tetragonal Ga₂AuPdSr (space group I-4m2); DFT-r2SCAN; nearest neighbours (Au–Ga): 2.57 Å; nearest neighbours (Pd–Ga): 2.57 Å; nearest neighbours (Sr–Pd): 3.39 Å
tetragonal Fe₂NbTi (space group P4/mmm); DFT-r2SCAN; permittivity at 633 nm (ε1): 2.2; permittivity at 633 nm (ε2): 21
Zr2Rh2Au (space group P4/mbm); DFT-r2SCAN; resistivity times mean free path along worst axis: 14.9 ×10⁻¹⁶ Ω m²
orthorhombic Cr₂BiSbO₈ (space group Cmmm); r2SCAN+U; hole mass (along a): 5.2 m_e; hole mass (along c): 6.7 m_e; hole mass (along b): 14 m_e
Li4Cu2GaGe (space group P-4m2); DFT-r2SCAN; interband ε2 (0.5 eV): 122; interband ε2 (0.75 eV): 42; interband ε2 (1 eV): 19; interband ε2 (1.25 eV): 9.5; interband ε2 (1.5 eV): 5.3; interband ε2 (2 eV): 1.9
orthorhombic ordered Mg₀.₂₅Cd₀.₇₅Te (space group Amm2); r2SCAN+rVV10; shear modulus: 13.4 GPa; Young's modulus: 36.3 GPa; Poisson ratio: 0.35; density: 5.28 g/cm³; hydrostatic bulk modulus: 41.5 GPa; universal anisotropy index: 1.0
Ti2Co7 (space group Fmmm); DFT-r2SCAN; magnetisation: 1.02 T; spin polarisation at Fermi level: -47 %
triclinic K₂RbSbBr₈ (space group P-1); r2SCAN+rVV10; electrons per atom (filled shells, Sb 5p): 2.4; electrons per atom (filled shells, Br 4p): 5.4; band centre from the valence band top (filled shells, Br 4p): -1.64 eV
tetragonal SnNb₃Ta₄ (space group P4/mmm); DFT-r2SCAN; plasma frequency: 4.53 eV; rms Fermi velocity: 3.88 ×10⁵ m/s; resistivity times mean free path: 10.0 ×10⁻¹⁶ Ω m²; lowest plasma frequency: 4.37 eV; highest plasma frequency: 4.82 eV; resistivity times mean free path along best axis: 9.50 ×10⁻¹⁶ Ω m²
tetragonal Ga₇PtLa₂ (space group P4mm); DFT-r2SCAN; volume: 20.2 Å³ per atom
orthorhombic Bi₂Mg₂Ba (space group Fddd); r2SCAN+rVV10; volume: 34.7 Å³ per atom [observed: Bi2Mg2Ba (P-3m1): volume = 33.63 Å³/atom (diffraction)]
hexagonal Sn₂Ga₃CuY₃ (space group P-62m); DFT-r2SCAN; interband ε2 (3 eV): 16; interband ε2 (5 eV): 6.4
monoclinic C₈HN₄O₂Rb (space group P2₁/c); r2SCAN+rVV10; mean Bader basin volume (Rb): 25.5 Å³; mean Bader basin volume (C): 8.4 Å³; mean Bader basin volume (O): 18.3 Å³; mean Bader basin volume (N): 19.5 Å³; mean Bader basin volume (H): 3.2 Å³
GdNi2Ir3 (space group P6/mmm); DFT-r2SCAN; states at Fermi level with spin-orbit coupling: 0.78 per eV per atom
rhombohedral CrAlBi₂O₆ (space group R3); r2SCAN+U; sizes of spin moments (with spin-orbit coupling, Cr): 2.41 μB
triclinic RuTl₂Cl₂F₄ (space group P-1); DFT-r2SCAN; electrons per atom (filled shells, Tl 6s): 1.9; band centre from the valence band top (filled shells, Tl 6s): -3.41 eV; electrons per atom (filled shells, Tl 6p): 0.4; band centre from the valence band top (filled shells, Tl 6p): -3.75 eV; electrons per atom (filled shells, Ru 4d): 5.8; band centre from the valence band top (filled shells, Ru 4d): -3.83 eV
tetragonal Ga₂MnMg (space group P4/mmm); DFT-r2SCAN; states at the Fermi level: 0.27 per eV per atom
CaPtAs (space group I41md); DFT-r2SCAN; wavelength (dip in reflectance): 600 nm; reflectance (dip in reflectance): 38 %
rhombohedral Mn₂Fe₃VP₆O₂₄ (space group R3); DFT-HSE06; sizes of the largest moments within atomic spheres (Mn): 4.35 μB; sizes of the largest moments within atomic spheres (Fe): 4.06 μB
IrTa(PO4)3 (space group P1); DFT-r2SCAN; mean Bader charge (Ir): 2.06 e; mean Bader charge (Ta): 3.17 e; mean Bader charge (P): 3.91 e; mean Bader charge (O): -1.41 e
ScMn2Pd5 (space group I4/mmm); DFT-r2SCAN; states at the Fermi level: 0.34 per eV per atom
tetragonal RhNi₉Ti₂ (space group P4/mmm); DFT-r2SCAN; resistivity times mean free path along worst axis: 97.6 ×10⁻¹⁶ Ω m²
triclinic SnAg₂BaTe₃Se (space group P1); r2SCAN+rVV10; elastic constant (C44): 14.1 GPa; elastic constant (C55): 12.3 GPa; elastic constant (C66): 11.7 GPa; elastic constant (C14): 0.1 GPa; elastic constant (C15): 1.2 GPa; elastic constant (C16): -7.3 GPa
hexagonal Be₂Ru (space group P6₃/mmc); DFT-r2SCAN; site moments (Ru): 0.32 μB
monoclinic Ac₂N₂Se (space group C2/c); r2SCAN shifted to the HSE06 gap; calculated onset above band gap: 0.39 eV; onset of direct absorption at 10 per μm: 3.06 eV; direct absorption at 589 nm: 1.5 per μm; efficiency of an ideal solar cell 0.5 μm thick by direct absorption: 18.4 %
Ag3BSe4 (space group Pmn21); DFT-r2SCAN; nearest neighbours (B–Se): 2.05 Å; nearest neighbours (Ag–Se): 2.57 Å
La2Fe2O7 (space group Fd-3m); r2SCAN+U; electrons per atom (filled shells, La 5d): 1.1; band centre from the Fermi level (filled shells, La 5d): -2.98 eV; electrons per atom (filled shells, La 4f): 0.2; band centre from the Fermi level (filled shells, La 4f): -2.04 eV; electrons per atom (filled shells, Fe 3d): 5.6; band centre from the Fermi level (filled shells, Fe 3d): -5.94 eV
tetragonal InZnIr₂Co₂Zr₂ (space group P-4m2); DFT-r2SCAN; electrons per atom (filled shells, Zr 4d): 3.2; band centre from the Fermi level (filled shells, Zr 4d): -2.67 eV; electrons per atom (filled shells, Co 3d): 7.9; band centre from the Fermi level (filled shells, Co 3d): -1.82 eV; electrons per atom (filled shells, Ir 5d): 8.1; band centre from the Fermi level (filled shells, Ir 5d): -2.76 eV
orthorhombic Pa₂H₂Te₃ (space group Immm); DFT-HSE06; calculated band gap: 0.26 eV
half-Heusler BiPtEr; DFT-r2SCAN (remark: metallic, and in good metals electrons carry most of the heat); bulk over shear modulus: 2.14; longitudinal sound speed: 3.58 km/s; transverse sound speed: 1.92 km/s; mean sound speed: 2.14 km/s; Debye temperature: 220 K; minimum lattice thermal conductivity: 0.49 W/(m K)
monoclinic C₆H₈Cl₂N₂Pt (space group P2/c); r2SCAN+rVV10; electron mass (at 4° from the normal to the bc plane): 0.76 m_e; electron mass (along b): 4.8 m_e; electron mass (at 4° from c): 6.5 m_e
tetragonal Bi₅ZnLa₈ (space group I-4); r2SCAN+rVV10; elastic constant (C11): 88.8 GPa; elastic constant (C12): 31.5 GPa; elastic constant (C13): 22.4 GPa; elastic constant (C33): 80.3 GPa; elastic constant (C44): 18.2 GPa; elastic constant (C66): 20.2 GPa